Computed values

| compound | space group | system | functional | remark | computed band gap [eV] | measured |
|---|---|---|---|---|---|---|
| SeO$_4$ | C2/c, #15 | - | MVS | not the ground state | 0.22 | - |
| TaRuFeTl | F-43m | - | HISS | doubtful | 1.35 | - |
| PdCu$_2$Al$_3$ | P4/mmm, #123 | under biaxial strain of +1.6% in the (001) plane | r2SCAN-L | - | 0.00 | - |
| zinc monoselenide | P6$_3$mc, #186 | under uniaxial strain of -2.4% in the [11$\bar{2}$0] direction, other dimensions fixed | HISS | - | 2.97 | ZnSe (F-43m): band gap = 2.7 eV (p-type) |
| 1T-stannic selenide | - | - | r2SCAN+D3(BJ) | - | 0.91 | band gap = 1.0 eV (CdI2 type (C6), indirect) |
| La2Hf2SiO9 | C2/m | on the lattice of La2Ti2SiO9 | DFT (r2SCAN) | - | 4.51 | - |
| Fe3Al | Fm-3m | -3.6% uniaxial strain along [111] | PBEsol+DMFT | - | 0.00 | unstrained Fe3Al (Fm-3m): band gap = 0 eV (metallic, no gap) |
| La$_2$ZrN$_2$Se$_2$ | I4/mmm, #139 | - | hybrid DFT (HSE06) | - | 1.56 | - |
| intermetallic YMn3Ga9 | C2/m, monoclinic | - | hybrid DFT (HSE06) | - | 0.00 | - |
| RbSbTe2 | R3m | - | PBE0 | - | 1.70 | - |
| beta-trilithium tantalate | - | - | GLLB-SC | - | 7.44 | smallest direct gap = 4.85 eV (diffuse reflectance) |
| Cs3AlF6 | I4/m | - | DFT (r2SCAN) | - | 7.37 | - |
| Fe5Co4Pt | P4/mmm | - | DFT (LDA) | - | 0.00 | - |
| Ge$_3$Cl$_4$Br$_2$ | P$\bar{3}$m1, #164 | keeping the Sn$_3$Cl$_4$Br$_2$ lattice | HSEsol | - | 2.82 | - |
| ScAuTe2 | R-3m | - | r2SCAN+rVV10 | - | 0.00 | - |
| HfSn$_2$O$_6$ | P$\bar{3}$1m, #162 | - | DSH | - | 5.75 | - |